DFT results

At the r2SCAN level, ZnSnN2 in P-4m2, no. 115 shows a volume of 13 Å³ per atom.

According to r2SCAN, LiO in C2/m, no. 12 has a volume of 9 Å³ per atom. As measured, LiO (P63/mmc) has a volume of 8.37 Å³/atom (diffraction).

According to r2SCAN+rVV10, TlInO2 in R-3m, no. 166 has a volume of 15 Å³ per atom.

At the r2SCAN+rVV10 level, CdBe4Te5 in I-4, no. 82 shows a volume of 25 Å³ per atom.

According to r2SCAN+rVV10, Mg3W3Si4O10S6F2 in Cm, no. 8 has a volume of 14 Å³ per atom.

According to r2SCAN+rVV10, Bi2VTe4 in R-3m, no. 166 has a volume of 32 Å³ per atom.

According to r2SCAN, ZnAl2SiN4 in I-42m, no. 121 has a volume of 10 Å³ per atom.

According to r2SCAN+U, Sr4HgMn2O9 in P321, no. 150 has a volume of 13 Å³ per atom.

At the r2SCAN+rVV10 level, SrZrSe3 in Pnma, no. 62 shows a volume of 26 Å³ per atom.

According to HSE06, CsNiF3 in Pm-3m, no. 221 has a volume of 15 Å³ per atom. As measured, CsNiF3 (P63/mmc) has a volume of 17.60 Å³/atom (diffraction).

According to r2SCAN, CaC5 in C2/m (no spin) has a volume of 10 Å³ per atom.

According to r2SCAN, M′-type SmTaO4 has a volume of 13 Å³ per atom.

At the r2SCAN+U level, GaB4O6N in F-43m, no. 216 (no spin) shows a volume of 8 Å³ per atom.

According to r2SCAN, Ac3Pd4 in R-3, no. 148 has a volume of 26 Å³ per atom.

At the r2SCAN level, YAc3Be4O10 in P1, no. 1 shows a volume of 12 Å³ per atom.

According to r2SCAN, Nd3Sc2Al3O12 in Ia-3d, no. 230 has a volume of 12 Å³ per atom.

According to r2SCAN, Sc4MgB4ON2 in P3m1, no. 156 has a volume of 11 Å³ per atom.

At the r2SCAN level, Th2SnGeTe2 in P4/nmm, no. 129 shows a volume of 29 Å³ per atom.

At the r2SCAN level, BeAl2C2 in P63/mmc, no. 194 shows a volume of 10 Å³ per atom.

At the r2SCAN level, LiBeSiAsSe2 in C2221 shows a volume of 20 Å³ per atom.

At the r2SCAN level, Mg2Pt3O8 in C2/m, no. 12 shows a volume of 12 Å³ per atom.

According to r2SCAN, Hf4TiAl3C7 in P3m1, no. 156 has a volume of 12 Å³ per atom.

At the r2SCAN+U level, Ni(BrO3)2 in P21/c shows a volume of 14 Å³ per atom.

According to r2SCANh, FeSe in I-4m2, no. 119 has a volume of 23 Å³ per atom. Measurements on FeSe (P4/nmm) find a volume of 19.68 Å³/atom (293 K, diffraction).

At the r2SCAN level, YMg3Rh in P21/m, no. 11 shows a volume of 22 Å³ per atom.

According to r2SCAN+rVV10, δ-MoN in P63mc has a volume of 10 Å³ per atom. When MoN (P63mc) is measured, the volume is 10.01 Å³/atom (diffraction).

At the r2SCAN+U+rVV10 level, CuGaCl4 in P-42c, no. 112 shows a volume of 24 Å³ per atom. In experiments on CuGaCl4 (P-42c), the volume is 24.90 Å³/atom (288 K, diffraction).

At the r2SCAN level, CaMg2Pd in Cmcm, no. 63 shows a volume of 23 Å³ per atom.

At the r2SCAN level, KC6 in P6/mmm shows a volume of 12 Å³ per atom.

At the r2SCAN level, SnGeSe2 in R3m shows a volume of 26 Å³ per atom.

According to r2SCAN, ThNi2P2 in I4/mmm has a volume of 15 Å³ per atom.

At the r2SCAN level, ScZrNi4B4C2 in P4mm, no. 99 shows a volume of 10 Å³ per atom.